DFT results

Task: estimate the HSE06 hybrid DFT result for tetragonal CsInF4 (cesium indium fluoride) (space group No. 123).
Answer: calculated band gap 6.35 eV

Q: What does DFT (PBE) give for tetragonal AlAsO4 (space group No. 109)?
A: The total magnetic moment per atom is 0.00 μ_B/atom.

Q: What does PBEsol, fully quasi-harmonic give for Ti2BN (space group Cmcm)?
A: The PBEsol orientation-averaged coefficient of linear thermal expansion α at 300 K in the full quasiharmonic approximation is 6.0 10⁻⁶/K.

Task: estimate the HSE06 hybrid DFT result for orthorhombic Ba(OCN)I (space group No. 62).
Answer: calculated band gap 5.64 eV

Q: What does r2SCAN+rVV10 give for cubic PtSbTe (space group No. 198)?
A: The solar absorptivity of a planar surface is 47 %, the localised surface plasmon Q factor (−ε1/ε2) for 633 nm light is 0.00, the reflectance R at λ = 633 nm is 47 %, the daylight transmittance at a film thickness of 10 nm is 19 %, the absolute reflectance anisotropy between polarizations at 633 nm is 0 points and the mean imaginary relative permittivity ε″ due to interband transitions in the 800–2500 nm range is 26.1.

Q: What does r2SCAN+rVV10 give for rhombohedral LaYBr6 (lanthanum yttrium bromide) (space group No. 146)?
A: The theoretical density is 4.00 g/cm3, the ΔE vs. competing phases is 62 meV atom⁻¹ and the atomisation energy per atom is 4.34 eV/atom.

Task: estimate the r2SCAN meta-GGA result for tetragonal SrPo6Te2 (space group No. 129).
Answer: ratio of the second-largest to the largest principal plasma energy 1

Q: What does r2SCAN meta-GGA give for tetragonal HfCuSiP (space group No. 129)?
A: The resistivity ρ at 300 K is 14.7 μΩ-cm.

Task: estimate the HSE06 hybrid DFT result for half-Heusler LiZnP.
Answer: V/N 15.7 Å^3/atom
In experiments on it, the volume is 16.08 Å³/atom (diffraction).

Task: estimate the r2SCAN meta-GGA result for tetragonal LaCoBeP2 (lanthanum cobalt beryllium phosphide) (space group No. 119).
Answer: formation energy from the elements -0.90 eV/atom

Task: estimate the r2SCAN meta-GGA result for LiCa2AuP2 (space group Pnma).
Answer: V/N 20.1 Å^3/atom

Q: What does r2SCAN+rVV10 give for rhombohedral Ac2CCl2 (space group No. 166)?
A: The V/N is 28.8 Å^3/atom.